DFT results

[SCAN] wurtzite SiGe: calculated smallest valence-to-conduction band gap at the same k-point = 0.760 eV
[GGA-PBE] tetragonal SnGePb6 (space group P-42m, tetragonal), +1.5% biaxial strain in the (001) plane: density of electronic states g(E) within roughly 0.2 eV on either side of the Fermi level = 0.285 states/eV per atom, strain-induced change in total energy = 1.558 meV per atom, average of the two in-plane principal stresses (tension taken as positive) = 0.393 GPa
[r²SCAN+rVV10] hexagonal dicesium telluride (Cs2Te) (space group P63/mmc, hexagonal): cell volume per atom = 47.2 Å3/atom
[PET-OMat-S (machine-learned potential)] Ti3NbCo8 (space group P-4m2) (remark: without LO-TO splitting): highest Γ-point phonon frequency = 361 1/cm
[MACE-MPA-0 (machine-learned potential)] Sn2ZrTiO4S2 (space group I4mm) (remark: without LO-TO splitting): highest Γ-point phonon frequency = 663 1/cm
[MACE-MPA-0 (machine-learned potential)] tetragonal PtNiGa2 (space group P4/mmm, tetragonal), -1.2% biaxial strain in the (001) plane (remark: doubtful: it relaxed to a cell whose proportions differ from the given one's by over 8%): strain-induced change in total energy = 1.024 meV per atom, average of the two in-plane principal stresses (tension taken as positive) = -0.830 GPa
[GGA-PBEsol] tetragonal silver indium ditelluride (AgInTe2) (space group P4/mmm, tetragonal): density of electronic states g(E) within roughly 0.2 eV on either side of the Fermi level = 0.429 states/eV per atom, mean carrier speed at the Fermi energy = 8.135 10⁵ m/s, energy difference ΔE with respect to the R3m phase = 27.08 meV per atom
[GGA-PBE] tetragonal Er5Ni2In (space group I4/mcm, tetragonal): formation energy per atom = -0.38 eV atom⁻¹
[HSE] SnSiO4 (space group C2221): calculated smallest valence-to-conduction band gap at the same k-point = 4.745 eV
[GGA-PBE] L10 iron platinum (space group P4/mmm, tetragonal): cell volume per atom = 14.0 Å3/atom [observed: volume 13.80 Å³/atom (diffraction)]
[PET-OMAD-S (machine-learned potential)] tetragonal Ba2SrCaTi4O12 (space group I4/mmm, tetragonal): cell volume per atom = 12.1 Å3/atom
[PBE+U] rhombohedral Mg2EuYNi8 (space group R3m, rhombohedral): calculated Eg sampled on the k-grid (possibly larger than the full-zone gap, set to 0 when less than 0.1 eV) = 0.00 eV
[r²SCAN+D3(BJ)] SnReS2Se2 (space group P3m1): density of electronic states g(E) within roughly 0.4 eV on either side of the Fermi level = 0.375 states/eV per atom
[GGA-PBE] hexagonal MoSeTe (space group P-6m2, hexagonal) (remark: doubtful): CBM effective mass = 0.47 m_e
[GLLB-SC] beta-trisilicon tetranitride (space group P63/m, hexagonal): calculated smallest valence-to-conduction band gap at the same k-point = 7.276 eV [observed: Si3N4 (Fd-3m): band gap 4.85 eV (powder, soft X-ray emission and absorption)]
[B3LYP] Al2NP (space group P3m1): calculated energy band gap = 0.78 eV
[PBE+D3(BJ)] Janus SnSSe, at 1 GPa: volume change = -3.061 %
[HSE06@PBE] orthorhombic GaAl5As6 (space group Pmm2, orthorhombic): calculated energy band gap = 2.07 eV
[PET-OMat-S (machine-learned potential)] tetragonal MgSb2 (space group I4/mmm, tetragonal) (remark: doubtful: it relaxed to a cell whose proportions differ from the given one's by over 8%): cell volume per atom = 25.4 Å3/atom
[GGA-PBE] Sr2Bi2O5 (space group P21/c): CBM effective mass = 1.05 m_e
[LDA] orthorhombic HCrSe2 (space group Cmcm, orthorhombic): formation energy per atom = -0.30 eV atom⁻¹
[PET-OMat-S (machine-learned potential)] tetragonal MnCoNi6 (space group P4/mmm, tetragonal): elastic constant C44 = 129.3 GPa
[MACE-MPA-0 (machine-learned potential)] LaYGeI2, sheet, +0.75% biaxial strain in its plane: strain-induced change in total energy = 0.852 meV per atom, average in-plane stress (tensile positive) = 0.535 N/m
[PET-OMAD-S (machine-learned potential)] trigonal Cd2HgZnS4 (space group P3m1, trigonal): cell volume per atom = 23.5 Å3/atom